Computed values

formula & symmetry & case & theory & remark & result & experiment \\
\hline
Cu2La & #191 & under uniaxial strain of +1.6% in the [0001] direction & DFT-r2SCAN & - & N(E) within ~0.2 eV of E_F 0.589 states/eV per atom; mean carrier speed at the Fermi energy 5.639 10⁵ m/s; orientationally averaged unscreened plasma frequency 5.226 eV; Drude ħω_p (ab-plane component) 5.612 eV; bare c-axis plasma frequency ω_p,c 4.352 eV; ρ_0λ averaged over transport directions 11.40 10⁻¹⁶ Ω m² & - \\
Mg3ZnO4 & I4/mmm & +3.6% biaxial strain in the (001) plane & PET-OMAD-S+D3(BJ) (machine-learned potential) & - & energy difference ΔE with respect to the unstrained lattice 21.79 meV atom⁻¹; direction-averaged in-plane stress σ_ip (positive for tension) 9.521 GPa & - \\
wurtzite BeS & #186 & - & DFT-PBEsol & - & K_0 97 GPa & BeS (F-43m): bulk modulus 105 GPa \\
α-AlLiO2 & #166 & at a pressure of 4.5 GPa & GW (G₀W₀@PBE) & - & calculated direct gap E_g,dir 9.708 eV & - \\
wurtzite ZnS & P63mc & -1% biaxial strain in the (11-20) plane & PET-OMat-S+D3(BJ) (machine-learned potential) & - & energy difference ΔE with respect to the unstrained lattice 1.733 meV atom⁻¹; direction-averaged in-plane stress σ_ip (positive for tension) -1.376 GPa & - \\
CaO3Si & #167 & - & DFT-PBEsol & without LO-TO splitting & highest-frequency Γ mode without LO–TO splitting 1072 cm⁻¹ & - \\
B6Ti2Zr & #166 & - & DFT-PBEsol & - & D_calc 5.155 g/cm3; nearest-neighbor distance averaged over all atoms 1.979 Å; lattice constant a 5.315 Å; lattice parameter c 9.946 Å; average nearest-neighbor distance around Ti (CN = 12) 2.424 Å; average nearest-neighbor distance around Zr (CN = 12) 2.432 Å & - \\
zinc-blende BP & #216 & at a pressure of 20 GPa & DFT-PBEsol & - & calculated direct gap E_g,dir 3.546 eV & BP (F-43m): smallest direct gap 4.25 eV (film, photo- and electroreflectance) \\
Be & P63/mmc & - & DFT-PBEsol & - & N(E) within ~0.2 eV of E_F 0.059 states/eV per atom; orientationally averaged unscreened plasma frequency 5.652 eV; Drude ħω_p (ab-plane component) 6.045 eV; bare c-axis plasma frequency ω_p,c 4.771 eV; ρ_0λ averaged over transport directions 19.43 10⁻¹⁶ Ω m²; in-plane ρ_0 × λ (⊥ c) 17.45 10⁻¹⁶ Ω m² & - \\
OsSi & Pm-3m & - & DFT-PBEsol & - & D_calc 14.35 g/cm3; nearest-neighbor distance averaged over all atoms 2.541 Å; lattice constant a 2.935 Å; average distance from the Os site to its 8 nearest neighbors 2.541 Å & density 13.98 g/cm³ (CsCl type), a = 2.96 Å (B2) \\
HgMgTe3Zn & #156 & - & DFT-PBEsol & - & K_0 42 GPa & - \\
rock-salt PbSe & #225 & biaxially strained by -0.8% in the (001) plane & DFT-PBEsol & - & softest optical mode frequency at q = 0 (negative if unstable) 46.90 cm⁻¹; orientation-averaged phonon thermal conductivity at 300 K 2.490 W/mK; basal-plane (⊥ c) lattice thermal conductivity at T = 300 K 2.522 W/mK; κ_ph ∥ c at 300 K 2.424 W/mK; κ_l,avg (300 K, no isotope scattering) 2.505 W/mK & unstrained PbSe (Fm-3m): thermal conductivity 1.7 W/(m K) (lattice part, approximate); unstrained PbSe (cubic, Fm-3m): thermal conductivity 1.7 W/(m K) (single crystal, 300 K) \\
Nowotny–Juza AsLiMg & - & - & DFT-PBEsol & - & D_calc 3.012 g/cm3; nearest-neighbor distance averaged over all atoms 2.669 Å; lattice constant a 6.163 Å; average distance from the Mg site to its 4 nearest neighbors 2.669 Å & a = 6.21 Å \\
CNNaO & #160 & at a pressure of 2.5 GPa & DFT-r2SCAN & - & calculated VBM–CBM gap 5.09 eV & - \\
ZnO & F-43m & - & DFT-r2SCAN & - & directional harmonic mean hole mass ⟨1/m_h*⟩⁻¹ 0.501 m_0 & ZnO (wurtzite, P63mc): hole mass 0.59 m_e (single value) \\
hexagonal diamond Si & #194 & - & DFT-PBEsol & - & stiffness matrix element C33 211.9 GPa; stiffness matrix element C44 47.20 GPa; Poisson's ratio (Voigt–Reuss–Hill average) 0.233; calculated Vickers hardness (empirical relation) 9.180 GPa; longitudinal sound speed in the polycrystalline material 8.654 km/s; transverse wave speed c_T in a polycrystalline solid 5.107 km/s & Si (Fd-3m): Poisson's ratio 0.27 (298 K), microindentation hardness 1150 kgf/mm², longitudinal speed of sound 9.04 km/s, transverse speed of sound 5.41 km/s \\
PdS & P42/mmc & - & DFT-r2SCAN & - & volume per atom 18.8 Å3/atom & PdS (P42/m): volume 17.08 Å³/atom (diffraction) \\
CdCu & #123 & - & DFT-r2SCAN & - & D_calc 9.246 g/cm3; nearest-neighbor distance averaged over all atoms 2.740 Å; lattice constant a 3.106 Å; lattice parameter c 3.276 Å; average distance from the Cu site to its 12 nearest neighbors 2.862 Å & - \\
AgO2Sc & #194 & - & GW (G₀W₀@PBE) & - & calculated direct gap E_g,dir 4.075 eV & - \\
2H-CuO2Y & #194 & - & DFT-r2SCAN & - & volume per atom 15.3 Å3/atom & - \\
WC-type CMo & - & at a pressure of 20 GPa & DFT-PBE & - & N(E) within ~0.2 eV of E_F 0.202 states/eV per atom; mean carrier speed at the Fermi energy 5.873 10⁵ m/s; orientationally averaged unscreened plasma frequency 4.390 eV; Drude ħω_p (ab-plane component) 4.548 eV; bare c-axis plasma frequency ω_p,c 4.056 eV; ρ_0λ averaged over transport directions 15.91 10⁻¹⁶ Ω m² & - \\
ceria (CeO2) & - & under uniaxial strain of +2% in the [111] direction & DFT-PBEsol & doubtful & directional harmonic mean hole mass ⟨1/m_h*⟩⁻¹ 1.356 m_0 & - \\
B32 GaLi & - & biaxially strained by -3% in the (001) plane & DFT-r2SCAN & - & calculated VBM–CBM gap 0.00 eV & - \\
Ge3Si & P-4m2 & - & DFT-r2SCAN & - & formation energy 0.01 eV/atom & - \\
rock-salt CHf & - & - & DFT-PBEsol & - & K_0 254 GPa & bulk modulus 243 GPa (rock salt, single crystal, from measured single-crystal elastic constants) \\
B2 MgRh & - & - & MACE-MPA-0 (machine-learned potential) & - & volume per atom 15.4 Å3/atom & volume 14.88 Å³/atom (diffraction) \\
CuAu-ordered InGaP2 & P-4m2 & +1.5% biaxial strain in the (001) plane & PET-OMat-S+D3(BJ) (machine-learned potential) & - & volume per atom 23.1 Å3/atom & - \\
O3-NaCoO2 & R-3m & +0.5% biaxial strain in the (0001) plane & DFT-PBEsol & - & CBM effective mass 1.15 m_0 & - \\
CMoSiV & #156 & - & MACE-MPA-0 (machine-learned potential) & - & K_0 176 GPa & - \\
AlGaInP3 & #156 & - & r²SCAN+D3(BJ) & - & calculated direct gap E_g,dir 1.588 eV & - \\
Ga2N4ScY & #99 & - & PET-OMat-S+D3(BJ) (machine-learned potential) & - & formation energy -1.03 eV/atom & - \\
Ti & P6/mmm & at 3 GPa & LAK & - & mean carrier speed at the Fermi energy 2.031 10⁵ m/s & - \\